{"compound": "scheelite YLF", "method": "r²SCAN0", "V/N [Å3/atom]": 12, "measured": "volume 11.93 Å³/atom (diffraction)"}
{"compound": "La2S3", "space_group": "Pnma", "method": "PBE0", "calculated minimum direct band gap [eV]": 2.43, "measured": "La2S3 (γ, Th3P4-defect structure, I-43d): optical gap 2.8 eV"}
{"compound": "B2 TmAu", "method": "optB88-vdW", "V/N [Å3/atom]": 22, "measured": "volume 21.73 Å³/atom (diffraction)"}
{"compound": "dimolybdenum carbide", "space_group": "Pbcn", "method": "optB86b-vdW", "formation enthalpy [eV atom⁻¹]": -0.2, "measured": "formation enthalpy -0.181 eV/atom (orthorhombic, 298 K)"}
{"compound": "cubic cobalt(II) oxide", "space_group": "Fm3̄m", "method": "rev-vdW-DF2", "remark": "the mean of the levels into which its lower symmetry splits it", "TO phonon frequency at Γ [1/cm]": 360, "measured": "zone-centre TO phonon 349 cm⁻¹ (infrared)"}
{"compound": "Cr₅Si₃", "space_group": "I4/mcm", "method": "PBE", "formation enthalpy [eV atom⁻¹]": -0.3, "measured": "formation enthalpy -270 kJ/mol"}
{"compound": "zircon-type erbium phosphate", "method": "SCAN", "remark": "without LO-TO splitting", "top zone-centre optical mode [1/cm]": 1067, "measured": "highest zone-centre phonon 1058 cm⁻¹ (295 K, micro-Raman)"}
{"compound": "7M weberite calcium pyrotantalate", "method": "PBEsol", "optical dielectric constant": 4.72}